We ran PET-OMat-S (machine-learned potential) on the hafnium tantalum silicide HfTa3Si4 (space group Pmm2, #25) and found that its bulk modulus B_0 is 158 GPa.
We ran rev-vdW-DF2 on Hf3ZrCN3 (space group Pm, #6) (+2.4% uniaxial strain along [100], other dimensions held) and found that its DOS within ~0.2 eV of E_F is 0.269 states/eV per atom.
When SbBN2 (space group P-6m2, #187) (on the lattice of AlBN2) is calculated with DFT (LDA), the DOS within ~0.2 eV of E_F is 0.443 states/eV per atom and the Fermi-surface average of v_F is 5.319 10⁵ m/s.
We ran DFT-PBE on Sr2GaSbO6 (space group P4/mmm, #123) and found that its volume per atom is 12.9 Å^3/atom.
When intermetallic YScPb (space group I4/mmm, #139) (-2.25% biaxial strain in the (001) plane, other dimensions held) is calculated with DFT (LDA), the DOS within ~0.2 eV of E_F is 1.416 states/eV per atom.
When the tantalum niobium nitride Ta5NbN6 (space group Imm2, #44) is calculated with DFT-PBE, the formation enthalpy is -1.18 eV per atom.
We ran DFT-PBEsol on NaMgF3 (space group Pnma) (+4.5% uniaxial strain along [100]) and found that its CBM effective mass is 0.54 m0.
When the hafnium tantalum nitride Hf2Ta5N7 (space group C2/m, #12) (on the lattice of Hf2Ru5N7) is calculated with r2SCAN+SOC, the DOS within ~0.4 eV of E_F is 0.338 states/eV per atom.
When Hf3SiO8 (space group Immm, #71) (+0.8% uniaxial strain along [010]) is calculated with HSE06@PBE, the calculated direct gap E_g,dir is 4.635 eV.
We ran PBE+U on the lithium magnesium nickel fluoride Li2MgNiF7 (space group Imma, #74) and found that its largest atomic spin magnetic moment is 2.340 μB.
When the silver palladium antimonide Ag3Pd3Sb2 (space group I-4m2, #119) is calculated with DFT-PBEsol, the DOS within ~0.2 eV of E_F is 0.493 states/eV per atom.
When CdO (rocksalt, Fm-3m) at ambient pressure is measured, the highest zone-centre phonon is 262 cm⁻¹ (infrared measurements). We ran DFT-PBE on cadmium oxide (space group Fm-3m, #225) (at 3 GPa) (remark: without LO-TO splitting) and found that its highest optical phonon frequency at Γ is 253 cm^-1.
When antimony trioxide (space group Fdd2, #43) (on the lattice of Au2O3) is calculated with DFT-PBE (remark: doubtful), the nearest-neighbor distance averaged over all atoms is 2.011 Å.
When Ti2Nb3C2N3 (space group R3m, #160) (at 6 GPa) is calculated with DFT (LDA), the calculated band-gap energy is 0.00 eV.
We ran revPBE on the sodium titanium arsenide NaTiAs (space group P4/nmm, #129) (on the lattice of NaMnAs) and found that its DOS within ~0.2 eV of E_F is 0.898 states/eV per atom.
When intermetallic Ni5Co3Al8 (space group Pmmm, #47) is calculated with DFT-PBE, the DOS within ~0.4 eV of E_F is 0.468 states/eV per atom, the spin polarization near the Fermi level is 2.71 % and the largest atomic spin magnetic moment is 0.694 μB.